DFT results

WMoReS₆, freestanding sheet, uniaxially strained in-plane by +2.4%, normal to a shortest lattice vector | DFT (r2SCAN) | computed band gap: 0.0 eV
CoNiO2 [R-3m] | DFT (LDA) | computed band gap: 0.0 eV
Cd₃HgSeSTe₂ [#156] | PBE0 | computed band gap: 1.1 eV
ordered PbS₀.₅Se₀.₅ [#166] | hybrid DFT (HSE06) | computed band gap: 0.9 eV; vs measured: PbS0.5Se0.5 (alloy, Fm-3m): band gap = 0.33 eV (300 K)
TiNb₃Li₄ [#229], under biaxial strain of -2% in the (111) plane | DFT (PBEsol) | computed band gap: 0.0 eV
ZrMo3N4 [P-6m2], P3m1 order with 6% unlike pairs | r²SCAN+rVV10 | computed band gap: 0.0 eV
Pb₂ZrSnO₆ [#38] | HSE06@PBE | computed band gap: 3.4 eV
ordered Zn₀.₅Hg₀.₅I₂ [#115] | PBE0 | computed band gap: 3.2 eV
Sn4GeS3Te2 [Cm], +4.5% uniaxial strain along [010] | hybrid DFT (HSE06) | computed band gap: 0.0 eV
YSc₂In₂N₅ [#44], -0.5% strain applied along the [100] axis | DFT (PBE) | computed band gap: 1.0 eV
Sn₃SeTe₂ [#12], +0.8% strain applied along the [010] axis | mBJ (remark: doubtful: so small a gap may close between the k-points) | computed band gap: 0.1 eV
Sn₄S₂SeTe [#6] | GLLB-SC | computed band gap: 0.7 eV
2H-VSe₂ | r²SCAN+rVV10 | computed band gap: 0.0 eV
CoNi₄Si₁₀ [#166], -0.75% strain applied along the [0001] axis | WC | computed band gap: 0.0 eV
2H-GaSb | DFT (r2SCAN) | computed band gap: 0.4 eV; vs measured: GaSb (P63mc): band gap = 0.84 eV (nanostructure, monochromated valence EELS onset)
Ti₅CN₄ [#12], [001], [010] shear strain component = +2.25% | DFT (LDA) | computed band gap: 0.0 eV
NaCaAlAs₂ [#47] | PBE+D4 | computed band gap: 0.0 eV
TiSnS₄ [#164] | DFT (r2SCAN) | computed band gap: 0.5 eV
InP [#186], same cell size and shape as InAs | r²SCAN+D4 | computed band gap: 0.6 eV; vs measured: InP (P63mc): band gap = 1.42 eV (nanostructure, 300 K, photoluminescence)
orthorhombic GeS [Pnma] | GW (G₀W₀@PBE) | computed band gap: 1.4 eV; vs measured: band gap = 1.65 eV
NbMnCoAl [#216], under biaxial strain of -1.5% in the (001) plane | DFT (LDA) | computed band gap: 0.0 eV
GaAl3As4 [Amm2] | HSE06@PBE | computed band gap: 1.9 eV; vs measured: Ga0.25Al0.75As (alloy, F-43m): band gap = 2.0 eV (300 K, indirect, Schottky barrier photoresponse)
ordered SnS₀.₅Te₀.₅ [#123] | SCAN | computed band gap: 0.0 eV
Ti₂CN [#123], -1% strain applied along the [100] axis | DFT (PBE) | computed band gap: 0.0 eV
Mg₂CdZnO₄ [#6] | AM05 | computed band gap: 1.3 eV
SiPCl [#1] | PBE+D3(BJ) (remark: doubtful: it relaxed to a cell whose proportions differ from the given one's by over 8%) | computed band gap: 0.6 eV
KSrCO3F [P-6m2], +1% biaxial strain in the (0001) plane | HSE06@PBE | computed band gap: 5.8 eV; vs measured: unstrained KSrCO3F (P-6m2): optical gap = 6.36 eV (single crystal, UV transmission cut-off wavelength)
InAl₂Sb₂As [#156], pressure: 6 GPa | PBE0@PBE | computed band gap: 1.8 eV
chalcopyrite ZnSiP2 [I-42d] | PBE+D3(BJ) | computed band gap: 1.3 eV; vs measured: band gap = 2.2 eV (approximate value)
ordered Nb₀.₅Ta₀.₅ [#166] | PW91 | computed band gap: 0.0 eV
ordered AlSb₀.₆As₀.₄ [#119] | HSE06+D3(BJ) | computed band gap: 1.8 eV
Pb₅HgS₃Te₃ [#156] | DFT (r2SCAN) (remark: doubtful) | computed band gap: 0.3 eV